Formula & Space group & Method & Result & experiment \\
\hline
LiTe$_2$Th & Fm$\bar{3}$m, No. 225 & DFT-PBE & density 7.48 g/cm³; cohesive energy 4.07 eV/atom; states at Fermi level 1.33 per eV per atom & - \\
GdIn$_4$Rh$_5$ & P4/m, No. 83 & DFT-r2SCAN & net magnetic moment 0.71 μB per atom & - \\
CaFe4P4 & P4/mmm & r²SCAN+rVV10 & volume 15.4 Å³ per atom & - \\
CdI2-type zirconium(IV) selenide & - & DFT-HSE06 & computed least direct gap 1.86 eV & smallest direct gap = 1.61 eV \\